Hf4S7Se (space group R3m) / BLYP / cell volume per atom 24.9 Å³/atom
In4Al2P3Sb3 (space group Cm) / DFT-PBEsol / cell volume per atom 27.8 Å³/atom
TaSi4C5 (space group R3m) / PET-OMat-S (machine-learned potential) / cell volume per atom 11.2 Å³/atom
SmNiFeSn2 (space group I-4m2), at 4 GPa / MACE-MPA-0 (machine-learned potential) / cell volume per atom 19.6 Å³/atom
TiTaWMo (space group Cmm2), -1.6% biaxial strain in the (010) plane / DFT (LDA) / cell volume per atom 15.5 Å³/atom
LiAlSn2O6 (space group R3) / rigid-ion Morse (force field) / cell volume per atom 10.6 Å³/atom
β-GaSe / BLYP+D3 / cell volume per atom 26.3 Å³/atom; vs lab value: volume = 24.13 Å³/atom (diffraction)
Sr2HfZrO6 (space group I4/m) / DFT-PBE / cell volume per atom 14.1 Å³/atom
8H-SiC, started as P63mc (form 1) / SevenNet-0 (machine-learned potential) / cell volume per atom 10.5 Å³/atom; vs lab value: volume = 10.34 Å³/atom (8-layer polytype, diffraction)
VNbO4 (space group P-42_1m), -2.4% biaxial strain in the (110) plane / CHGNet 0.3.0 (machine-learned potential) / cell volume per atom 11.2 Å³/atom
ordered Sn0.25Si0.75C (space group P3m1), +2.25% biaxial strain in the (0001) plane / GFN1-xTB (tight binding) / cell volume per atom 12.2 Å³/atom
CoCdB2 (space group Amm2), at 5 GPa / DFT (LDA) / cell volume per atom 10.2 Å³/atom
KScZr2O6 (space group Pmm2) / SevenNet-0 (machine-learned potential) / cell volume per atom 14.7 Å³/atom
CaAl2HfO6 (space group Imm2) / PET-OMAD-S (machine-learned potential) / cell volume per atom 9.9 Å³/atom
HgSnSeTe (space group Ima2) / DFT-r2SCAN / cell volume per atom 29.8 Å³/atom
MgZn5O6 (space group Cm), +1.6% biaxial strain in the (001) plane / rigid-ion Morse (force field) / cell volume per atom 11.8 Å³/atom
LiBe2BO3F2 (space group R32) / SevenNet-l3i5 (machine-learned potential) / cell volume per atom 10.1 Å³/atom
YSc4In2N7 (space group R3m), -2% biaxial strain in the (11-20) plane / DFT-PBEsol / cell volume per atom 11.7 Å³/atom
Ti2W2Cu (space group Cm), +1% uniaxial strain along [010] / MACE-MPA-0 (machine-learned potential) / cell volume per atom 15.4 Å³/atom
CaAgOF (space group P4/nmm) / SevenNet-0 (machine-learned potential) / cell volume per atom 14.5 Å³/atom
K2ZrWO6 (space group P4/mmm), at 12 GPa / PET-OMat-S (machine-learned potential) / cell volume per atom 12.8 Å³/atom
PtNiGeSi (space group Pm), +1.2% biaxial strain in the (001) plane / DFT-PBE / cell volume per atom 14.8 Å³/atom
Bi2Sr2MgCu2O8 (space group I4/mmm), at 4.5 GPa / PBE+D3 / cell volume per atom 13.6 Å³/atom
zinc-blende Si0.5Ge0.5 / DFT (LDA) / cell volume per atom 21.1 Å³/atom